Calculated properties

When ThC7 (space group C2/m) (no spin) is calculated with r2SCAN+rVV10, the formation energy is -0.1 eV per atom.
We ran r2SCAN on SrAg₂O₄ (space group I4₁/a, tetragonal) and found that its formation energy is -1.1 eV per atom.
When ScCd₃ (space group P6₃/mmc, hexagonal) is calculated with r2SCAN, the formation energy is -0.2 eV per atom.
We ran r2SCANh on BaBiO2F (space group Cmcm) and found that its formation energy is -2.4 eV per atom.
When HfTiO4 (space group C2/m) is calculated with r2SCAN, the formation energy is -3.5 eV per atom. As measured, HfTiO4 (orthorhombic alpha-PbO2 type, disordered, Pbcn) has a formation enthalpy of -2034 kJ/mol (powder, 298 K, oxide-melt solution calorimetry with tabulated oxide enthalpies).
We ran r2SCAN on Mn₂SiO₄ (space group I-42m, tetragonal) and found that its formation energy is -2.4 eV per atom. In the lab, Mn2SiO4 (tephroite, Pnma) shows a formation enthalpy of -413.5 kcal/mol, or -2.562 eV/atom (298 K).
When Cs₂PtBi₂ (space group Cmcm, orthorhombic) is calculated with r2SCAN+rVV10, the formation energy is -0.5 eV per atom.
We ran r2SCAN on KVN₂ (space group Cmce, orthorhombic) and found that its formation energy is -0.9 eV per atom.
When Na₂Cu₄S₃ (space group C2/m, monoclinic) is calculated with r2SCAN, the formation energy is -0.6 eV per atom.
We ran r2SCAN on Li₇N₂Cl (space group C2/m, monoclinic) and found that its formation energy is -0.7 eV per atom.
We ran r2SCAN on CsCd₂Br₅ (space group P31m, trigonal) and found that its formation energy is -1.3 eV per atom.
We ran r2SCAN on Ba₂InPaO₆ (space group Fm-3m, cubic) and found that its formation energy is -3.1 eV per atom.
We ran r2SCAN on IrTa₃S₆ (space group P6₃22, hexagonal) and found that its formation energy is -1.1 eV per atom.
We ran PBE on PrPdPtB (space group P3₂12, trigonal) and found that its formation energy is -0.8 eV per atom.
We ran r2SCAN+U on Co₄F₁₅ (space group P2/m, monoclinic) and found that its formation energy is -1.7 eV per atom.
We ran r2SCAN on Li₃NbO₄ (space group Imma, orthorhombic) and found that its formation energy is -2.6 eV per atom.
When LiOH·2H₂O (space group Pm, monoclinic) is calculated with r2SCAN+rVV10, the formation energy is -1.2 eV per atom.
When CaU4O13 (space group P-1) is calculated with r2SCAN, the formation energy is -3.2 eV per atom.
We ran r2SCAN on Ba₂YBiO₆ (space group I4/m, tetragonal) and found that its formation energy is -2.7 eV per atom.
When PdRuF₇ (space group Cccm, orthorhombic) is calculated with r2SCAN+rVV10, the formation energy is -1.7 eV per atom.
We ran r2SCAN+U on Ni₂Fe₅RuO₁₂ (space group R32, rhombohedral) and found that its formation energy is -1.5 eV per atom.
When LiCaCoF₆ (space group P-31c, trigonal) is calculated with r2SCAN, the formation energy is -3.0 eV per atom.
When K₃La₂Ir₂O₁₂ (space group P-4, tetragonal) is calculated with r2SCAN, the formation energy is -1.7 eV per atom.
We ran r2SCAN+U on CsCr₆O₁₂ (space group I4/m, tetragonal) and found that its formation energy is -2.1 eV per atom.
When AgAlSiS₄ (space group I-4, tetragonal) is calculated with PBE, the formation energy is -0.7 eV per atom.
We ran r2SCAN on Li₂Ba (space group P6/mmm, hexagonal) and found that its formation energy is 0.0 eV per atom.
We ran PBE on LiScPtSn (space group F-43m) and found that its formation energy is -0.9 eV per atom.
When Rb7O2F3 (space group C2/m) (no spin) is calculated with r2SCAN+rVV10, the formation energy is -1.9 eV per atom.
We ran PBE on UNi₂P₂ (space group I4/mmm, tetragonal) and found that its formation energy is -0.8 eV per atom.
When LiMnFeF₆ (space group P2₁, monoclinic) is calculated with r2SCAN+U, the formation energy is -2.8 eV per atom.
We ran r2SCAN+rVV10 on Cs₂AgAuCl₆ (space group C222₁, orthorhombic) and found that its formation energy is -1.3 eV per atom.
When CaHfO₂(OH)₂ (space group Fdd2, orthorhombic) is calculated with r2SCAN+rVV10, the formation energy is -2.7 eV per atom.